{"formula": "In4TeSSe2", "sg": "Cm", "xc": "PET-OMat-S+D3(BJ) (machine-learned potential)", "volume [Å³ per atom]": 30.1}
{"formula": "half-Heusler SnInLi", "case": "(110) face, 11.8 Å thick", "xc": "PBEsol", "remark": "doubtful", "density of states within about 0.2 eV of the Fermi level [states/eV per atom]": 0.114}
{"formula": "2H-aluminum nitride", "case": "(11-20) face, 6.3 Å thick", "xc": "PBE", "ionization potential [eV]": 5.84, "observed": "AlN (P63mc): ionisation energy 9.5 eV (air-exposed epitaxial film, unchanged after sputter and anneal, synchrotron ARUPS)"}
{"formula": "HfZrNbN3", "sg": "Imm2", "case": "(010) surface, 8.9 Å film", "xc": "PET-OMat-S (machine-learned potential)", "surface energy [J/m²]": 1.18}
{"formula": "matlockite-type bismuth oxide iodide", "case": "freestanding sheet, layer number N = 1", "xc": "revPBE+D3(BJ)", "ionization potential [eV]": 6.47}
{"formula": "CoAgAl2", "sg": "P4/mmm", "case": "(110) surface, 6.1 Å film", "xc": "PBE", "mean distance to the nearest neighbour [Å]": 2.550, "distance between the film's outermost nuclei [Å]": 4.287, "shortest distance between two atoms [Å]": 2.411}
{"formula": "Ti2N2O", "sg": "Cmc21", "case": "(110) face, 20.5 Å thick", "xc": "PBEsol", "mean distance to the nearest neighbour [Å]": 1.833, "distance between the film's outermost nuclei [Å]": 18.66, "shortest distance between two atoms [Å]": 1.758}
{"formula": "chalcopyrite CuGaSe2", "sg": "I-42d", "xc": "PBE", "lattice constant a [Å]": 5.682, "lattice constant c [Å]": 11.25, "observed": "a = 5.618, c = 11.01 Å (chalcopyrite, 298 K)"}
{"formula": "Mg2Si", "sg": "Fm-3m", "xc": "HSE06", "calculated widest gap near the Fermi level [eV]": 0.619, "calculated gap between filled and empty levels [eV]": 0.619, "observed": "band gap 0.77 eV (cubic)"}
{"formula": "alpha-iron", "case": "(111) face, 4.9 Å thick", "xc": "PBEsol", "surface energy [J/m²]": 3.18, "observed": "Fe (δ, Im-3m): mean surface energy 2.08 J/m² (solid at melting point)"}
{"formula": "MoW2Nb2S10", "case": "Sb-for-S substitution (Sb_S) (site 4 of 5) in a sheet, 1/20 substitution", "xc": "PBEsol", "substitution energy [eV]": 2.36}
{"formula": "cuprite copper(I) oxide", "case": "(111) face, 12.2 Å thick", "xc": "HSEsol", "ionization potential [eV]": 5.75, "observed": "ionisation energy 5.62 eV (cuprite, simple cubic, (111) face, 300 K, photoemission with 6 eV laser light)"}
{"formula": "InGaAlSb3", "sg": "P3m1", "case": "(11-20) surface, 9.0 Å film", "xc": "LDA", "ionization potential [eV]": 4.77}
{"formula": "HgMgSeTe", "sg": "P3m1", "case": "(11-20) face, 4.4 Å thick", "xc": "PBEsol", "mean distance to the nearest neighbour [Å]": 2.587, "distance between the film's outermost nuclei [Å]": 2.943, "shortest distance between two atoms [Å]": 2.522}
{"formula": "β-iron monoboride", "sg": "Pnma", "case": "(001) face, 6.0 Å thick", "xc": "PBE", "surface energy [J/m²]": 2.68}
{"formula": "CuPt-ordered GaInSb2", "sg": "R3m", "case": "(11-20) face, 4.5 Å thick", "xc": "PBE", "ionization potential [eV]": 4.83}
{"formula": "3C-silicon carbide", "sg": "F-43m", "case": "neutral interstitial H atom (H_i), C-rich environment, 54 atoms per supercell", "xc": "LDA", "remark": "doubtful: it includes the strain energy of another functional's geometry", "formation energy [eV]": 2.19}
{"formula": "Ga2CaAs2", "sg": "R-3m", "xc": "MACE-MPA-0 (machine-learned potential)", "formation energy [eV per atom]": -0.65}
{"formula": "Sn2KAsBr2", "sg": "P-6m2", "xc": "PET-OMAD-S (machine-learned potential)", "formation energy [eV per atom]": -0.77}
{"formula": "rock-salt KCl", "sg": "Fm-3m", "case": "Rb substituting for K, 1 in 16", "xc": "PBEsol", "lattice constant a [Å]": 6.244, "mean distance from the doped site to its 6 nearest neighbours [Å]": 3.185, "change in volume per atom [%]": 1.056}
{"formula": "WSeS", "case": "sheet", "xc": "PBE+rVV10L", "remark": "doubtful", "electron affinity [eV]": 3.33}
{"formula": "AlGaSb2", "sg": "Pmc21", "case": "(010) face, 22.5 Å thick", "xc": "SevenNet-l3i5 (machine-learned potential)", "surface energy [J/m²]": 0.45}
{"formula": "HfSiC2", "sg": "R3m", "case": "(11-20) face, 5.0 Å thick", "xc": "PBE", "electron affinity [eV]": 3.62}
{"formula": "In3P2Sb", "sg": "P3m1", "case": "Te substituting for Sb, under +2% of biaxial strain in the (0001) plane ({111} on the underlying cubic axes), 1 in 4", "xc": "PBEsol", "lattice constant a [Å]": 4.378, "mean distance from the doped site to its 4 nearest neighbours [Å]": 2.885, "change in volume per atom [%]": 0.539}
{"formula": "ZnMgO2", "sg": "P3m1", "case": "neutral Mg-on-Zn antisite (Mg_Zn), 36-site supercell, all Δμ = 0 relative to the elemental phases", "xc": "PBE+rVV10L", "remark": "doubtful: it includes the strain energy of another functional's geometry", "formation energy [eV]": -2.46}
{"formula": "C54 TiSi2", "sg": "Fddd", "case": "(001) surface, 10.6 Å film", "xc": "PBEsol", "density of states within about 0.2 eV of the Fermi level [states/eV per atom]": 0.562}
{"formula": "SnGe3", "sg": "P3m1", "case": "Ga-for-Ge substitution (Ga_Ge) (next to 4 Ge), 1/27 substitution", "xc": "LDA", "density of states within about 0.4 eV of the Fermi level [states/eV per atom]": 0.114}
{"formula": "Co3Ti", "case": "thin (111)-oriented layer, t ≈ 8 Å, outermost Co atoms replaced with Pt", "xc": "LDA", "work function [eV]": 5.64}
{"formula": "PtLiAgH2", "sg": "C2/c", "xc": "SCAN", "remark": "doubtful: it includes the strain energy of another functional's geometry", "energy of mixing from PtAg2H2 and PtLi2H2 in the Immm structure [meV/atom]": 14.27}
{"formula": "BP", "sg": "Imm2", "case": "under -1.2% of biaxial strain in the (110) plane", "xc": "PBEsol", "calculated widest gap near the Fermi level [eV]": 0.961, "calculated gap between filled and empty levels [eV]": 0.961, "observed": "unstrained BP (F-43m): band gap 2.0 eV (298 K)"}
{"formula": "MnFe2Co2", "sg": "C2/m", "case": "(001) surface, 8.9 Å film", "xc": "PET-OMat-S (machine-learned potential)", "surface energy [J/m²]": 2.74}
{"formula": "Zn3CdMg2S3Se3", "sg": "P31m", "xc": "r2SCAN+rVV10", "hole mass (harmonic mean over directions) [m_e]": 0.518, "shear modulus (Hill average) [GPa]": 22.48, "Young's modulus (Hill average) [GPa]": 60.21, "highest zone-centre vibration of the computed cell [cm⁻¹]": 356.6, "energy of mixing from MgZnSSe and CdZnSSe in the P3m1 structure [meV/atom]": -1.182}